Simulation summary

Rb₂Pb₂Si₄O₁₁ (No. 5) | r2SCAN meta-GGA | volume per atom 17.4 Å³ per atom
CaSnI₄ (No. 11) | r2SCAN+rVV10 | volume per atom 40.5 Å³ per atom
Li₅ZrTaO₇ (No. 12) | HSE06 hybrid DFT | volume per atom 9.8 Å³ per atom
Lu₂Se₂ClF (No. 63) | rev-vdW-DF2 | volume per atom 24.0 Å³ per atom
Bi₂ScO₄I (No. 123) | r2SCAN meta-GGA | volume per atom 17.5 Å³ per atom
Pt3Ga2Al4 (P-3m1) | r2SCAN meta-GGA | volume per atom 17.2 Å³ per atom
Zn₂BeSe₃ (No. 44) | HSE06 hybrid DFT | volume per atom 20.9 Å³ per atom
BaAl₂O₄ (No. 82) | r2SCAN meta-GGA | volume per atom 15.9 Å³ per atom; vs lab value: BaAl2O4 (P6322): volume = 14.82 Å³/atom (diffraction)
LuAlCO (No. 156) | r2SCAN meta-GGA | volume per atom 12.7 Å³ per atom
HfAs2Se2 (P-3m1) | r2SCAN+D4 | volume per atom 25.4 Å³ per atom
TlNiTiTe3 (P21/m) | r2SCAN+rVV10 | volume per atom 26.1 Å³ per atom
alpha-LiFeO2-type LiInO₂ | optB86b-vdW | volume per atom 11.0 Å³ per atom